Cu2 Se3 Si1 (010) (Imm2, orthorhombic), slab thickness = 11.5 Å | PET-MAD-S 1.6 (machine-learned potential) | surface formation energy 0.25 J/m²
Ge1 Sc1 (001) (Pnma, orthorhombic), slab thickness = 10.8 Å | r²SCAN+SOC | surface formation energy 1.71 J/m²
In1 O8 V2 Y1 (I-4m2, tetragonal) | r²SCAN+D3(BJ)-ATM | average volume per atom 12.7 Å³ per atom
Ag3 Cr1 Se4 (P-43m, cubic), mercury substitutional on silver (Hg_Ag), 1 out of 12 | r2SCAN | lattice parameter a 6.232 Å | ⟨dNN⟩ (dopant site, 4-fold coordination) 2.657 Å | atomic volume change ΔΩ/Ω0 1.058 %
Ca3PdGa3Ge2 (P-62m), (10-10) surface, 17.9 Å film | HSE06 | work function Φ 3.12 eV
CsBeBr3 (Cmc21), (010) surface, 7.1 Å film | HSE06 | calculated energy gap 5.71 eV
Br1 H4 P1 (P4/nmm, tetragonal), two-dimensional crystal, 3-layer | r²SCAN+D3(BJ) (remark: doubtful) | harmonic mean of the directional hole effective masses 3.029 m_e
Pd2 Sn1 Ti2 (R-3m, rhombohedral) | WC | near-Fermi-level density of states (DOS, window half-width ≈ 0.2 eV) 0.871 states/eV per atom | degree of spin polarisation around EF 44.87 % | largest local magnetic moment (spin contribution) 0.524 Bohr magnetons
As1 Ga1 In1 Sb1 (P-4m2, tetragonal), phosphorus substitutional on arsenic (P_As) (next to 4 Ga), 1 out of 8 | B3LYP | calculated largest eigenvalue gap in the neighborhood of the Fermi level 0.462 eV | calculated energy gap between occupied and unoccupied states 0.462 eV
Ag2 Al7 Ca3 (R-3m, rhombohedral), cadmium substitutional on silver (Cd_Ag), 1 out of 8 | SevenNet-0 (machine-learned potential) | substitution energy 0.41 eV
Bi1 In1 N2 Sc4 (Amm2, orthorhombic) | HSE06 | near-Fermi-level density of states (DOS, window half-width ≈ 0.4 eV) 0.395 states/eV per atom
NaLiScSbS4 (P2/m) | PBEsol | theoretical density 3.408 g cm⁻³ | mean nearest-neighbor separation 2.642 Å | lattice parameter a 6.652 Å | b lattice parameter 3.781 Å | lattice parameter c 6.661 Å | ∠(a, c) of the conventional cell 109.1 degrees
O4 Ti1 V1 (Pmma, orthorhombic) | PBEsol (remark: without LO-TO splitting) | maximum zone-center phonon frequency (no LO-TO splitting) 625 cm-1
Al4Zr2C5 (C2/m), Cu substituting for Al (site 2 of 2), 1 in 12 | r2SCAN | substitution energy 3.13 eV
S1 Se3 Sn1 Ti1 (P3m1, trigonal), neutral selenium-on-sulfur antisite defect (Se_S) (next to 3 Ti), vs. pure elements, 36 atoms/cell | HSE06+D3(BJ) (remark: doubtful: it includes the strain energy of another functional's geometry) | formation enthalpy 0.31 eV
Nb2 Pt3 (001) (Immm, orthorhombic), slab thickness = 7.1 Å | PBEsol+DMFT | calculated energy gap 0.00 eV
hexagonal WSi2, manganese substitutional on silicon (Mn_Si), 1 out of 18 | r2SCAN (remark: doubtful: the moment doesn't fit the electron count, so bands are partly filled on this k-mesh) | calculated energy gap between occupied and unoccupied states 0.000 eV
Ni1 O6 V2 (C2/c, monoclinic) | PBEsol | average volume per atom 12.7 Å³ per atom; vs measured: Ni1 O6 V2 (P-1): volume = 10.88 Å³/atom (diffraction)
ilmenite-type CuVO3 (R-3), Zr substituting for Cu, 1 in 8 | PBEsol | M_tot per cell 3 Bohr magnetons | largest local magnetic moment (spin contribution) 0.800 Bohr magnetons
Fe7 Nb6 (R-3m, rhombohedral) | SCAN+rVV10 | near-Fermi-level density of states (DOS, window half-width ≈ 0.4 eV) 0.912 states/eV per atom | degree of spin polarisation around EF -7.67 % | largest local magnetic moment (spin contribution) 2.008 Bohr magnetons
Ag1 Al4 Co2 (11-20) (R3m, rhombohedral), slab thickness = 4.2 Å | r2SCAN | work function Φ 4.32 eV
Al4 Ir1 Rh1 (P4/mmm, tetragonal) | revTPSS | near-Fermi-level density of states (DOS, window half-width ≈ 0.4 eV) 0.350 states/eV per atom
Hg1 Pb7 Te8 (Pmmm, orthorhombic) | r2SCAN | lattice parameter a 4.586 Å | b lattice parameter 6.507 Å | lattice parameter c 18.28 Å
ordered Sc0.75Ga0.25N (Cmmm, orthorhombic) | r2SCAN | calculated largest eigenvalue gap in the neighborhood of the Fermi level 0.904 eV | calculated energy gap between occupied and unoccupied states 0.904 eV
Ag1 Au1 Cl6 Cs2 (100) (I4/mmm, tetragonal), slab thickness = 14.4 Å | HISS+SOC | calculated energy gap 2.57 eV
Al2 As4 Sr3 (C2/c, monoclinic), titanium substitutional on aluminum (Ti_Al), 1 out of 8 | r2SCAN | M_tot per cell 1 Bohr magnetons | largest local magnetic moment (spin contribution) 0.750 Bohr magnetons
Au1 Ca1 Ge1 Y1 (F-43m, cubic) | PBEsol | near-Fermi-level density of states (DOS, window half-width ≈ 0.4 eV) 0.359 states/eV per atom
YNiCu (Pmma), neutral Y-on-Cu antisite, 24-atom cell | PBEsol | average outward movement of the atoms coordinating the defect site 0.149 Å | max. displacement of host atoms 0.421 Å
F5 Nb2 (Im-3m, cubic), neutral fluorine vacancy (V_F) (site 1 of 2), simulation box of 42 atoms | PBEsol (remark: doubtful: the average over energy may be far from the value at the Fermi level itself, and can even change the other way) | near-Fermi-level density of states (DOS, window half-width ≈ 0.4 eV) 0.133 states/eV per atom
Mo6 V1 (R-3m, rhombohedral), neutral vanadium vacancy (Vac_V), simulation box of 28 atoms | r2SCAN | near-Fermi-level density of states (DOS, window half-width ≈ 0.4 eV) 0.618 states/eV per atom
Au3 Bi1 Ca2 (P6/mmm, hexagonal), magnesium substitutional on calcium (Mg_Ca) (next to 12 Au and 2 Ca), 1 out of 12 | PBEsol | substitution energy 1.52 eV
Ge2 La2 Pd1 (010) (C2/m, monoclinic), slab thickness = 6.6 Å | PBEsol | near-Fermi-level density of states (DOS, window half-width ≈ 0.2 eV) 0.708 states/eV per atom